DFT results

ZrSi (#221) | MACE-MPA-0 (machine-learned potential) | volume per atom 19 Å³/atom [expt.: ZrSi (Cmcm): volume 17.49 Å³/atom (diffraction)]